Calculated properties

compound & space group & case & experimental value & theory & remark & result \\
\hline
cesium lead iodide (CsPbI₃) & No. 221 & at the lattice parameters of CsPbBr₃ & - & r²SCAN & - & computed band gap 1.1 eV \\
antifluorite sodium oxide & - & - & - & GGA-PBEsol & doubtful & directionally averaged hole effective mass (harmonic mean) 4.870 mₑ \\
PdCuIn4 & I422 & - & - & MACE-MPA-0 (machine-learned potential) & - & average volume per atom 20 Å3/atom \\
InAlAs₂ & No. 164 & pressurized to 2 GPa & - & optB88-vdW & - & near-Fermi-level density of states (DOS, window half-width ≈ 0.2 eV) 0.455 states/eV per atom \\
Cu₆PtRh & No. 187 & -1% equibiaxial strain in (101̄0) & - & SevenNet-l3i5 (machine-learned potential) & - & average volume per atom 13 Å3/atom \\
L12 LaPd3 & Pm-3m & -3% biaxial strain in the (001) plane & unstrained LaPd3 (Pm-3m): band gap = 0 eV (a metal, no gap) & GGA-PBE & - & computed band gap 0.0 eV \\
face-centered cubic aluminum & - & +1% equibiaxial strain in (001) & unstrained Al (Fm-3m): density = 2.71 g/cm³ (rolled) & GGA-PBEsol & - & ρ 2.726 g cm⁻³; average nearest-neighbor distance 2.848 Å; d_min(Al–first shell) 2.848 Å; distance from aluminum to the furthest atom in its first coordination sphere 2.867 Å; ε⊥ (normal to the (001) plane) -0.392 % \\
AlGaIn₂O₆ & No. 146 & - & - & r²SCAN & doubtful: it includes the strain energy of another functional's geometry & heat of formation -2.3 eV per atom \\
AgIn & R-3m & - & - & GGA-PBE & - & heat of formation 0.0 eV per atom \\
stannite Cu2MnSnS4 & I-42m & +2% biaxial strain in the (110) plane & unstrained Cu2MnSnS4 (I-42m): ordered moment = 4.28 μB (single crystal, for Mn, 2 K, single-crystal neutron diffraction) & GGA-PBEsol & - & near-Fermi-level density of states (DOS, window half-width ≈ 0.2 eV) 0.141 states/eV per atom; spin polarization ratio near the Fermi energy 19.89 %; largest atomic spin magnetic moment 4.033 μB; energy difference ΔE with respect to the unstrained lattice 5.589 meV atom⁻¹; mean in-plane normal stress in the tension-positive convention 2.374 GPa \\
WReO6 & - & sheet & - & GGA-PBEsol & doubtful & workfunction 6.9 eV \\
Al₃Ga₃As₅Sb & No. 156 & +3% equibiaxial strain in (101̄0) & - & GGA-PBE & - & c lattice constant 20.80 Å; ρ 4.219 g cm⁻³; average nearest-neighbor distance 2.527 Å; d_min(Ga–first shell) 2.518 Å; distance from gallium to the furthest atom in its first coordination sphere 2.749 Å; ε⊥ (normal to the (101̄0) plane) -1.695 % \\